LAK gives kagome Fe₃Sn₂ a magnetic moment of 1.63 μB per atom. In the lab, it shows a net moment of 1.26 μB/atom (roughly, at 5 K, by magnetometry, on a single crystal).
PBE+U predicts that alpha-potassium ytterbium tungstate has a formation energy of -2.52 eV per atom.